Calculated properties

We ran r2SCAN on B2 Mg1 Se4 [No. 87] and found that its volume is 20.6 Å^3/atom.
We ran PBEsol on Au2 Pb1 Sn3 Sr3 [No. 1] (33% unlike-species pairs, Cm ordering) and found that its volume is 28.3 Å^3/atom.
When cubic CaSiO3 perovskite [Pm-3m] (at 6 GPa) is calculated with LDA, the volume is 8.6 Å^3/atom. Measurements on CaSiO3 (P-1) at ambient pressure find a volume of 12.56 Å³/atom (diffraction).
We ran r²SCAN+D3(BJ) on Ga2Te5 [Cmc21] and found that its volume is 32.3 Å^3/atom.
We ran r²SCAN+SOC on Cd3 Ga4 Pt1 Sr2 [No. 115] and found that its volume is 22.6 Å^3/atom.
We ran HSE06 on Mo1 Ni8 V1 [No. 83] (+0.8% strain applied along the [100] axis) and found that its volume is 11.0 Å^3/atom.
When Co1 Ga3 Ni2 [No. 123] is calculated with OFR2, the volume is 11.6 Å^3/atom.
We ran HSE06 on Ga1 Hg2 Na1 S4 [No. 121] and found that its volume is 24.6 Å^3/atom.
We ran PET-MAD-S 1.6+D3(BJ) (machine-learned potential) on S1 Se7 Sn3 Ti1 [No. 156] (P = 1 GPa) and found that its volume is 24.0 Å^3/atom.
When Au2 In1 La4 Rh1 [No. 166] (P = 3 GPa) is calculated with PBEsol, the volume is 24.7 Å^3/atom.
We ran r2SCAN on Al5 In2 P5 Sb2 [No. 160] (-3% strain applied along the [112̄0] axis) and found that its volume is 24.0 Å^3/atom.
When Bi1 La1 O6 Pb2 [No. 12] is calculated with SevenNet-0 (machine-learned potential), the volume is 16.9 Å^3/atom.
When Ag1 I1 Mg2 O6 [No. 146] is calculated with r2SCAN, the volume is 11.2 Å^3/atom.
When CoNi7 [P-6m2] is calculated with EAM (force field), the volume is 11.0 Å^3/atom.
We ran PBEsol on N1 Sc3 [No. 167] (-0.5% equibiaxial strain in (101̄0)) and found that its volume is 17.4 Å^3/atom.
When Bi1 Sc2 Se1 [No. 160] is calculated with r2SCAN, the volume is 23.8 Å^3/atom.